Computed values

At the PBEsol+D3(BJ) level, a two-dimensional (2D) nanosheet of BiSbSeS2 (remark: doubtful: it includes the strain energy of another functional's geometry) shows an E_f of -0.27 eV atom⁻¹.
According to HSE06, ScAl2InO6 (R3, No. 146) has a calculated max. energy gap near EF of 5.189 eV and a calculated E_LUMO − E_HOMO of 5.189 eV.
At the LDA level, a two-dimensional (2D) nanosheet of ZrSnSe4 (P2/m, No. 10) (1-layer) shows an E_f of -0.73 eV atom⁻¹.
According to LDA, the (11-20) face of sudburyite (palladium antimonide) (film thickness 6.1 Å) has an electron work function of 4.85 eV.
According to PBE, substitutional Cr in face-centered cubic cobalt (sublattice concentration 1/27) (remark: doubtful) has a substitution energy E_sub of 0.55 eV.
According to optB88-vdW, hexagonal close-packed lithium has an electronic density of states near the Fermi level (within about 0.4 eV) of 0.429 states/eV per atom.
At the PBEsol level, the (11-20) surface of RuCuAl4 (R-3m) (4.1 Å film) shows an electronic density of states near the Fermi level (within about 0.2 eV) of 0.751 states/eV per atom.
At the PW91 level, a substitutional In impurity at the Sn site (next to 1 Si and 3 Sn) in Sn2GeSi (R3m, No. 160) (sublattice concentration 1/14) shows an electronic density of states near the Fermi level (within about 0.4 eV) of 0.224 states/eV per atom.
According to PBE, a substitutional Hg impurity at the Ga site (site 2 of 5) in Ga5Al3N8 (P3m1, No. 156) (sublattice concentration 1/15) (remark: doubtful: the moment doesn't fit the electron count, so bands are partly filled on this k-mesh) has a net spin magnetisation per cell of 0.750 μ_B and a maximum local spin moment of 0.161 μ_B.
At the LDA level, LaYGa2O6 (I-42m, No. 121) shows an E_f of -3.01 eV atom⁻¹.
At the r²SCAN level, In4GaAs5(100) (Imm2, No. 44) (film thickness 8.6 Å) shows a surface energy of 0.58 J/m2.
According to PBE0@PBE, neutral Al on the B site in AlB2N3 (Cm, No. 8) (36 atoms/cell) has a calculated max. energy gap near EF of 5.196 eV and a calculated E_LUMO − E_HOMO of 5.196 eV.
At the PBE level, α-bismuth ferrite shows a maximum local spin moment of 3.522 μ_B. Experimentally, BiFeO3 (R3c) has an ordered moment of 3.9 μB (for Fe, give or take 0.2, including the spin that spreads onto neighbouring oxygen, at 5 K, by inelastic neutron scattering, on a single crystal).
According to r²SCAN, a neutral vacant Sn site (site 2 of 2) in MgCdSn2O6 (R3, No. 146) (40 atoms/cell) has a net spin magnetisation per cell of 4 μ_B and a maximum local spin moment of 0.547 μ_B.
At the LDA level, the (110) surface of YScInN3 (I4mm) (7.0 Å film) (remark: doubtful: it includes the strain energy of another functional's geometry) shows a surface energy of 1.18 J/m2.
At the PBE level, WMoSi4(010) (Cmmm, No. 65) (film thickness 11.7 Å) shows an electronic density of states near the Fermi level (within about 0.2 eV) of 0.390 states/eV per atom.